First-principles data

## tetragonal CoFeGa2Mo2Re2 in P-4m2
PET-OMat-S (machine-learned potential) results
volume: 14.0 Å³ per atom

## RbSmO2 in R-3m
MACE-MPA-0 (machine-learned potential) results
volume: 18.7 Å³ per atom
observed: volume 18.23 Å³/atom (diffraction)